- anatase (titanium dioxide): PBEsol0 calculated smallest direct gap 4.661 eV; vs measured: smallest direct gap 3.5 eV (anatase)
- huntite-type YGa3B4O12 (R32): r2SCAN calculated smallest direct gap 5.688 eV
- AlPb$_{2}$NbO$_{6}$ (Pmm2), on the lattice of ScPb2NbO6: PBEsol calculated smallest direct gap 2.232 eV
- yttrium orthoaluminate (R32): GW (G0W0@PBE) calculated smallest direct gap 6.162 eV
- BaCaMg$_{4}$Sb$_{4}$ (P2/m): HSE06 calculated smallest direct gap 1.413 eV
- zinc indate (Pnma), -2.4% uniaxial strain along [100]: LDA calculated smallest direct gap 0.796 eV
- Sc$_{3}$InN$_{4}$ (Cmmm), -2.4% biaxial strain in the (001) plane: HSE06 calculated smallest direct gap 1.694 eV
- BST50 (Cm): GW (G0W0@PBE) calculated smallest direct gap 3.909 eV; vs measured: BaSrTi2O6 (alloy, Pm-3m): smallest direct gap 3.96 eV (film, optical transmittance)
- NaBiO$_{2}$ (R$\bar{3}$m): PBE0@PBE calculated smallest direct gap 3.296 eV
- ZrSnO$_{4}$ (Cmmm): GW (G0W0@PBE) calculated smallest direct gap 3.415 eV
- arsenic triiodide (P6$_{3}$): HSE06@PBE calculated smallest direct gap 2.765 eV
- InGa$_{2}$AlS$_{6}$ (R3): HSE06@PBE calculated smallest direct gap 1.822 eV
- Cd2SeS (Pmn21): HSE06@PBE calculated smallest direct gap 1.445 eV
- In$_{2}$Ga$_{3}$P$_{5}$ (R3m): HSE06+D3(BJ) calculated smallest direct gap 1.683 eV; vs measured: Ga0.6In0.4P (alloy, F-43m): optical gap 1.85 eV (continuous film 3-3.5 nm thick on GaP(111), ion-implanted and annealed, light absorption edge extrapolation)
- NaGaTe₂ (I4/mcm): r2SCAN calculated smallest direct gap 0.540 eV
- Ga$_{2}$AlP$_{3}$ (P3m1): GW (G0W0@PBE) calculated smallest direct gap 2.513 eV